First-principles data

Q: What does HSE give for the (100) surface of tetragonal Ni$_2$YbSi$_2$ (I4/mmm) (7.8 Å film)?
A: The calculated E$_g$ is 0.00 eV.

Task: estimate the r²SCAN+SOC result for a Pb$_{\mathrm{Al}}$ center (next to 12 Ag) in triclinic Al$_3$Ag$_7$ (P-1) (1 in 9) (remark: doubtful: it includes the strain energy of another functional's geometry).
Answer: substitution energy E$_{sub}$ 0.83 eV

Task: estimate the r²SCAN result for Al substituting for Mo in alpha-MoB2 (P6/mmm) (1 in 8).
Answer: substitution energy E$_{sub}$ 0.54 eV

Task: estimate the r²SCAN result for Rh2Pt (I4/mmm).
Answer: average DOS within approximately ±0.2 eV of the Fermi level 1.501 states/eV per atom and mean Fermi speed 4.469 10⁵ m/s

Task: estimate the r²SCAN result for the (001) surface of Ta2PtPd4 (C2/m) (12.6 Å film).
Answer: surface energy γ 2.52 J m⁻²

Q: What does HSE12 give for the (110) surface of cubic CrW (Pm-3m) (8.5 Å film)?
A: The E$_{vac}$ − E$_F$ is 4.98 eV.

Task: estimate the PET-OMat-S (machine-learned potential) result for hexagonal TlK (P6$_3$/mmc).
Answer: volume per atom 41.8 Å³ per atom

Q: What does r²SCAN give for the (001) surface of orthorhombic Au$_5$Pd$_4$ (Immm) (11.9 Å film)?
A: The E$_{vac}$ − E$_F$ is 5.14 eV.

Q: What does HSE give for a (100)-oriented film of Al$_2$GaPdLa (about 9 Å thick ({100} on the underlying tetragonal axes), with Tl for the outermost Al)?
A: The calculated E$_g$ is 0.00 eV.

Task: estimate the LAK result for a neutral V$_{\mathrm{Cd}}$ center (site 1 of 3) in monoclinic ordered Cd$_{0.5}$Hg$_{0.5}$Te (Pm) (24-atom cell, from the pure elements) (remark: doubtful: it includes the strain energy of another functional's geometry).
Answer: defect formation enthalpy ΔH$_f$ 2.35 eV

Q: What does GGA-PBEsol give for a Nb$_{\mathrm{Si}}$ center in α-Pt$_2$Si (1 in 8)?
A: The average DOS within approximately ±0.4 eV of the Fermi level is 0.294 states/eV per atom.

Task: estimate the GGA-PBEsol result for the (010) surface of monoclinic Ta$_4$CN (C2/m) (9.3 Å film).
Answer: E$_{vac}$ − E$_F$ 3.75 eV

Task: estimate the PET-OMAD-S (machine-learned potential) result for trigonal BiKS$_2$ (P-3m1).
Answer: volume per atom 26.9 Å³ per atom
In the lab, BiKS2 (R-3m) shows a volume of 27.18 Å³/atom (293 K, diffraction).

Q: What does r²SCAN give for a Sn$_{\mathrm{Nb}}$ center (site 2 of 4) in orthorhombic IrWNb$_6$ (Amm2) (4.17% Sn)?
A: The average DOS within approximately ±0.4 eV of the Fermi level is 0.637 states/eV per atom.

Q: What does r²SCAN give for an In$_{\mathrm{Al}}$ center in 2H-AlAgO$_2$ (1 in 8)?
A: The lattice parameter a is 2.934 Å, the cell parameter along the c axis is 12.29 Å, the mean dopant-site bond length (CN = 6) is 2.100 Å and the atomic volume change ΔΩ/Ω$_0$ is 4.205 %.

Q: What does optPBE-vdW give for the (101) surface of Sc5Si3 (I4/mcm) (11.9 Å film)?
A: The average DOS within approximately ±0.2 eV of the Fermi level is 1.121 states/eV per atom.

Task: estimate the r²SCAN result for a Zr$_{\mathrm{Y}}$ center in tetragonal YGe$_2$TaO$_8$ (I-4m2) (1 in 4).
Answer: lattice parameter a 6.744 Å, cell parameter along the c axis 6.239 Å, mean dopant-site bond length (CN = 8) 2.203 Å and atomic volume change ΔΩ/Ω$_0$ -0.639 %

Q: What does HSE give for tetragonal Al$_4$Nb$_2$La (I4/mmm) (remark: doubtful: it includes the strain energy of another functional's geometry)?
A: The formation energy from the elements is -0.44 eV/atom.

Q: What does r²SCAN give for hexagonal AlNi$_5$ (P-62m)?
A: The average DOS within approximately ±0.4 eV of the Fermi level is 1.068 states/eV per atom, the near-E$_F$ spin polarization is -55.87 % and the maximum site-projected spin moment is 0.555 μB.

Q: What does AM05 give for a Sn$_{\mathrm{Ge}}$ center in rhombohedral GeTe (1 in 27) (remark: doubtful: it includes the strain energy of another functional's geometry)?
A: The substitution energy E$_{sub}$ is -0.26 eV.

Task: estimate the GGA-PBEsol result for a (010)-oriented film of CuHf$_2$Ge (about 8 Å thick (on the ordered crystal's own axes), with Zn for the outermost Cu).
Answer: mean nearest-neighbor separation 2.552 Å, vertical height h between the lowest and highest atoms 6.097 Å and nearest-neighbor distance between a substituted site and the rest of the film 2.605 Å

Task: estimate the GGA-PBEsol result for a neutral Ca-on-Pt antisite in Ca2PtNiN (P4/mmm) (30-atom cell, from the pure elements).
Answer: defect formation enthalpy ΔH$_f$ 2.02 eV

Q: What does GGA-PBEsol give for a (110) film of CaY2Ru (about 10 Å thick (on the ordered crystal's own axes), with Ba for the outermost Ca)?
A: The mean nearest-neighbor separation is 3.034 Å, the vertical height h between the lowest and highest atoms is 9.064 Å and the nearest-neighbor distance between a substituted site and the rest of the film is 3.925 Å.

Q: What does r²SCAN give for the (010) surface of monoclinic ZnCdSeTe (Cc) (8.6 Å film)?
A: The CBM depth below vacuum is 3.71 eV.

Q: What does r²SCAN give for Ni6SnGeSe8 (Imm2)?
A: The formation energy from the elements is -0.21 eV/atom.

Task: estimate the BEEF-vdW result for the (11-20) surface of hexagonal Ni$_2$CoRu (P-6m2) (6.4 Å film).
Answer: average DOS within approximately ±0.2 eV of the Fermi level 1.451 states/eV per atom, near-E$_F$ spin polarization -45.60 % and maximum site-projected spin moment 1.891 μB

Q: What does HSE give for the (100) surface of wurtzite-derived Mg$_2$SbN$_3$ (Cmc2$_1$) (15.4 Å film)?
A: The mean nearest-neighbor separation is 1.990 Å, the distance between the top and bottom atomic planes of the slab is 13.54 Å and the minimum distance between any two atoms is 1.933 Å.

Task: estimate the GGA-PBEsol result for a neutral H$_{\mathrm{i}}$ center in hexagonal Rh$_6$HfGe$_3$P (P-6m2) (33-atom cell).
Answer: average DOS within approximately ±0.4 eV of the Fermi level 0.452 states/eV per atom

Q: What does r²SCAN+D3(BJ)-ATM give for vanadium substituting for titanium (site 1 of 2) in orthorhombic Ti$_3$Ba$_4$O$_{10}$ (Fmm2) (1 in 6)?
A: The calculated electronic gap between occupied and empty levels is 0.405 eV.

Q: What does r²SCAN give for the (100) surface of orthorhombic Al$_2$NiY (Cmmm) (10.4 Å film)?
A: The mean nearest-neighbor separation is 2.542 Å, the distance between the top and bottom atomic planes of the slab is 8.686 Å and the minimum distance between any two atoms is 2.355 Å.

Task: estimate the HSE result for the (001) surface of orthorhombic Pt$_2$YGe (Pnma) (8.3 Å film).
Answer: E$_{vac}$ − E$_F$ 3.71 eV

Q: What does GGA-PBEsol give for a neutral Nb vacancy (site 5 of 5) in Nb11W (Immm) (36-atom cell, Nb-rich)?
A: The defect formation enthalpy ΔH$_f$ is 3.22 eV.